At the PBEsol level, KTl2TaO4 (Cm) shows a hole effective mass mh* harmonically averaged over directions of 1.246 mₑ, a shear modulus (VRH average) of 7.60 GPa, a Hill Young's modulus EH of 20.41 GPa, a polycrystalline Poisson's ratio ν (Hill average) of 0.342 and a polycrystalline P-wave velocity of 2.150 km/s.

According to PBEsol+SOC, Ni5Ag3 (Cmmm) (on the lattice of Pd5Ag3) has a total magnetic moment per atom of 0.35 Bohr magnetons per atom.

According to WC, MgNbZnNi (F-43m) has a density of electronic states g(E) within roughly 0.2 eV on either side of the Fermi level of 0.641 states/eV per atom and a mean carrier speed at the Fermi energy of 3.145 10⁵ m/s.

According to PBEsol, SrAu3Ag2 (P6/mmm) has a density of electronic states g(E) within roughly 0.2 eV on either side of the Fermi level of 0.373 states/eV per atom, a shear modulus (VRH average) of 35.91 GPa, a Hill Young's modulus EH of 96.27 GPa, an elastic modulus C11 of 146.7 GPa, an elastic modulus C12 of 70.32 GPa and an elastic modulus C13 of 74.74 GPa.

When SrIn2P2 (P63/mmc) is measured, the volume is 25.86 Å³/atom (90 K, diffraction). According to OFR2, SrIn2P2 (R-3m) has an atomic volume of 25.9 Å³ per atom.

According to MACE-MPA-0 (machine-learned potential), Ta2Si (I4/mcm) (+2.4% uniaxial strain along [100]) has an atomic volume of 16.3 Å³ per atom.

At the PBEsol level, Na2Li2CaP2 (R-3m) (-0.8% uniaxial strain along [1-100]) shows an atomic volume of 19.1 Å³ per atom.

According to r2SCAN+D3(BJ), Mg2H2O3 (P-3m1) (-3% uniaxial strain along [11-20], other dimensions held) has an E_strain of 5.628 meV/atom and a uniaxial stress σ (positive in tension) of -7.475 GPa.

According to r2SCAN, inverse perovskite La3InO (remark: without LO-TO splitting) has a highest Γ-point phonon frequency of 331 cm⁻¹.

According to PBEsol, Ti2Cr (Cmcm) (-0.5% biaxial strain in the (001) plane) has a minimum optical phonon frequency ω_min at the Γ point (imaginary modes negative) of 114.0 cm⁻¹.

According to PBEsol, CaAuAg (Imm2) (remark: without LO-TO splitting) has a highest Γ-point phonon frequency of 201 cm⁻¹.

At the PBEsol level, Cd3Hg2SeTe4 (R3m) (-0.8% biaxial strain in the (10-10) plane) shows an atomic volume of 32.8 Å³ per atom.

According to PET-OMat-S+D3(BJ) (machine-learned potential), As4TeSe3Cl4 (P1) (remark: doubtful: the cell and its end members may not have kept one structure) has an enthalpy of mixing ΔH_mix from the C2/m end members AsSeCl and AsTeCl of 4.465 meV/atom.

According to PET-MAD-S 1.6 (machine-learned potential), Ba2BeN2 (I4/mmm) has a direction-averaged lattice contribution to the thermal conductivity at 300 K of 3.361 W/m-K, a κL (⊥ c, 300 K) of 3.150 W/m-K, a κL along the c axis at 300 K of 3.784 W/m-K and an average κL at 300 K (isotopically pure) of 3.368 W/m-K.

At the PBEsol level, In2Al3P3As2 (R3m) (remark: doubtful: two programs disagree under PBEsol) shows a κL along the c axis at 300 K of 9.116 W/m-K.

At the rVV10 level, VClBr3 (Pmn21) (at 4 GPa) shows a minimum optical phonon frequency ω_min at the Γ point (imaginary modes negative) of 43.84 cm⁻¹.

According to r2SCAN, Cs4Cu3Ag (Pmm2) (-1% biaxial strain in the (001) plane) has an atomic volume of 39.6 Å³ per atom.

According to BEEF-vdW, Ba3Sr3O2S4 (Cm) (remark: doubtful) has a me* of 0.51 mₑ.

At the HSE06 level, HfPtNiZn (F-43m) shows an atomic volume of 15.2 Å³ per atom.

According to r2SCAN, Mg4Rh2SnGe (P-6m2) has a ΔHf of -0.47 eV per atom.

At the LDA level, Na4Ag2PSb (Amm2) shows a hole effective mass mh* harmonically averaged over directions of 0.389 mₑ.

At the rVV10 level, V2Se (P4/nmm) (on the lattice of Ta2Se) shows a density of electronic states g(E) within roughly 0.2 eV on either side of the Fermi level of 0.974 states/eV per atom.

According to HSE06, CaZn2GaSi (I4mm) has a calculated band gap of 0.00 eV.

At the rVV10 level, Sc3BiSeTe5 (Cm) shows an atomic volume of 31.0 Å³ per atom.